1. RbAgZnS2 (rubidium silver zinc sulfide) (C2/c), on the lattice of RbNaZnS2: HSE06 calculated energy gap 2.06 eV [lab value: unstrained RbAgZnS2 (alloy, I4/mmm): band gap 2.05 eV (UV-vis diffuse reflectance)]
2. CsMgAgSe2 (cesium magnesium silver selenide) (Cmme): DD-RSH-CAM calculated energy gap 3.94 eV
3. HfTaN2 (P-3m1): LDA+SOC calculated energy gap 0.00 eV
4. intermetallic LaPd4Pt (Cmmm): HSE12s+SOC calculated energy gap 0.00 eV
5. monoclinic As2Se3 (P2_1/c), +2.25% biaxial strain in the (010) plane: HSE06+D3(BJ) calculated energy gap 2.11 eV [lab value: unstrained As2Se3 (monoclinic, P21/c): optical gap 2.0 eV (single crystal, 10 K, direct-transition fit to absorption edge)]
6. Cu3VS3Se (R3m), +1.5% uniaxial strain along [11-20], other dimensions held: HSE06 calculated energy gap 1.91 eV
7. BaGd2O3 (C2/m): optPBE-vdW calculated energy gap 0.00 eV
8. ThCr2Si2-type GdIr2Si2, -2% biaxial strain in the (001) plane: PBEsol calculated energy gap 0.00 eV
9. MnV2S4 (manganese vanadium sulfide) (P-1): PBEsol+SOC (remark: not the ground state) calculated energy gap 0.00 eV
10. intermetallic RuCu4 (R-3m): HSE06 calculated energy gap 0.00 eV
11. TlBiTe2 (thallium bismuth telluride) (R3m): HSE06 calculated energy gap 0.92 eV
12. NaLaSn2O6 (sodium lanthanum tin oxide) (R3), on the lattice of NaLaTi2O6: HSE06 calculated energy gap 5.22 eV